formula & space group & case & lab value & theory & remark & calculated band gap [eV] \\
\hline
SrTe & P6$_3$/mmc, No. 194 & - & SrTe (Fm-3m): smallest direct gap 3.6 eV (optical spectroscopy) & revPBE0 & - & 3.35 \\
AlPbO3 & P-31m & -0.5% uniaxial strain along [11-20] & - & PBEsol & - & 0.21 \\
NaBO$_2$ & Cmc2$_1$, No. 36 & +3% axial strain along [010] at fixed cross-section & - & DD-RSH-CAM & - & 9.39 \\
orthorhombic Cu2GeSe3 & Imm2 & +0.5% biaxial strain in the (010) plane & unstrained Cu2GeSe3 (Imm2): band gap 0.8 eV & r2SCAN+SOC & - & 0.00 \\
Mg$_6$Rh$_2$Pd & P$\bar{3}$m1, No. 164 & - & - & HSE06 & - & 0.00 \\
R-Nb$_2$O$_5$ & - & - & Nb2O5 (phase not stated): band gap 3.4 eV (n-type) & HSE06 & - & 3.73 \\
BaYBS$_4$ & C2/m, No. 12 & at the lattice parameters of BaBiBS$_4$ & - & DD-RSH-CAM+SOC & - & 3.37 \\
HfSeTe & P3m1, No. 156 & at 3 GPa & - & sX-LDA & - & 0.00 \\
Fe2AlGe & P4/mmm & - & - & r2SCAN & - & 0.00 \\
AcSBr & P4/nmm & - & - & HSE06 & - & 4.17 \\
CsLiMgS$_2$ & C2/m, No. 12 & - & - & HSE06 & - & 4.23 \\
alpha-V$_2$O$_5$ & - & -1.5% (100) biaxial strain & unstrained V2O5 (orthorhombic alpha-V2O5, Pmmn): optical gap 2.47 eV (powder, UV-Vis absorption) & PBEsol & - & 1.73 \\
AlLaSn & P4/nmm, No. 129 & - & - & HSE06 & - & 0.00 \\
InGa2AlAs4 & Amm2 & - & - & DD-r2SCANH & - & 1.26 \\
MoSiB$_4$ & Immm, No. 71 & - & - & HSE06 & - & 0.00 \\
KMnSe2 & I-4m2 & - & - & TM & - & 0.00 \\
GeSi$_7$ & Pmm2, No. 25 & - & - & HSE06 & - & 1.11 \\
V$_4$TiO$_8$ & C2/m, No. 12 & - & - & HSE06 & not the ground state & 1.95 \\
Be$_2$HgZnTe$_4$ & P3m1, No. 156 & - & - & B3PW91 & - & 1.89 \\
Y2Ni2Te & P-6m2 & - & - & HSEsol+SOC & - & 0.00 \\
In$_2$GaN$_3$ & P$\bar{3}$m1, No. 164 & +1% (0001) biaxial strain & - & GLLB-SC & - & 0.88 \\
Al$_4$N$_2$PAs & P3m1, No. 156 & at the lattice parameters of Ga$_4$N$_2$PAs & - & HSE06 & - & 0.00 \\
rock-salt BaO & - & at 2 GPa & BaO (NaCl structure, Fm-3m) at ambient pressure: band gap 3.98 eV (2 K, direct, at X) & WC & - & 1.74 \\
Nb2GaC & R-3m & - & - & HISS & - & 0.00 \\